First-principles data

Sr2RuGa [R3m], +1.5% biaxial strain in the (0001) plane by r2SCAN+rVV10 => V/N 33 Å³ per atom
Li2LaInTe4 [P2/m] by AM05 => V/N 29 Å³ per atom
hexagonal NiSiTa [P-62m, No. 189] by optB86b-vdW => V/N 13 Å³ per atom
orthorhombic Nb3Ni8V [Immm, No. 71] by r²SCAN => average bond length from V to its 10 closest atoms 2.528 angstrom
In2AlGaS4 [P1] by PBEsol => mass per unit volume 3.992 g cm⁻³, mean nearest-neighbour (NN) spacing 2.431 angstrom, a 5.918 angstrom, lattice parameter b 6.039 angstrom, unit-cell parameter c 6.763 angstrom, mean distance d_avg of the 2 nearest atoms from the S site 2.284 angstrom
monoclinic Ag2SSiTe3Zn [Cm, No. 8] by PBEsol (remark: without LO-TO splitting) => highest Γ-point phonon frequency 429 cm^-1
monoclinic Ge2SSeTe2 [Cm, No. 8] by rVV10 => V/N 32 Å³ per atom
monoclinic HfN2TiZr2 [Pm, No. 6] by PBEsol => formation enthalpy -1.4 eV atom⁻¹
tetragonal Co2GeLi [I4/mmm, No. 139] by r²SCAN => V/N 11 Å³ per atom [observed: Co2GeLi (Fm-3m): volume = 11.41 Å³/atom (diffraction)]
orthorhombic Ag3Cd2 [Immm, No. 71] by LDA (VWN) => calculated bandgap energy 0.0 eV
orthorhombic O3TiZn [Cmc21, No. 36], +3% uniaxial strain along [010], other dimensions held by rigid-ion Morse (force field) (remark: doubtful: it relaxed to a cell whose proportions differ from the given one's by over 8%) => E(ε) − E(0) 8.849 meV atom⁻¹, axial stress under uniaxial loading (tensile positive) 8.800 GPa
orthorhombic AgBTi [Cmcm, No. 63] by HSE06 (remark: without LO-TO splitting) => highest Γ-point phonon frequency 854 cm^-1
monoclinic CaO2 [C2/c, No. 15] by PBEsol => lattice thermal conductivity (κxx + κyy + κzz)/3 at 300 K 9.989 W/m·K, directionally averaged lattice thermal conductivity at 300 K without isotope scattering 10.10 W/m·K
15R-SZn, +4.5% biaxial strain in the (0001) plane by Stillinger-Weber (force field) => E(ε) − E(0) 25.68 meV atom⁻¹, average in-plane normal stress (+ tensile, − compressive) 5.173 GPa
monoclinic HgMgSeTe [Cm, No. 8] by optB86b-vdW (remark: doubtful: it includes the strain energy of another functional's geometry) => formation enthalpy -0.6 eV atom⁻¹
KTlCu4Nb2S8 [Pm], +1% biaxial strain in the (100) plane by PBEsol => E(ε) − E(0) 0.579 meV atom⁻¹, average in-plane normal stress (+ tensile, − compressive) 0.393 GPa